Computed values

Formula, Symmetry, System, lab value, Method, Electron-phonon interaction constant lambda, Average distance an electron travels between collisions at 300 K [nm]
ε-ZrH2, I4/mmm, -1.2% uniaxial strain along [100], -, DFT-r2SCAN, 0.227, 12.98
NaCl-type InTe, -, -, "electron–phonon coupling constant 0.78 (polycrystal, by McMillan's formula, McMillan equation from Tc and calorimetric Debye temperature)", DFT-r2SCAN, 0.800, 5.214
A15 Mo₃Al, -, at 12 GPa, -, DFT-PBEsol, 0.258, 9.942
L12 ScPt₃, -, -, -, DFT-r2SCAN, 0.333, 8.700
cubic antiperovskite La₃AlN, -, -, -, DFT-r2SCAN, 0.378, 5.948
monoclinic Na, "C2/m, #12", -, "Na (Im-3m): electron–phonon coupling constant 0.16 (empirical, from tunnelling, Tc and specific heat)", DFT-r2SCAN, 0.173, 48.01
CrB-type CaSi, -, at 4 GPa, -, DFT-PBEsol, 0.243, 9.000
MoV2, Fd-3m, on the lattice of TaV2, -, DFT-r2SCAN, 0.380, 7.246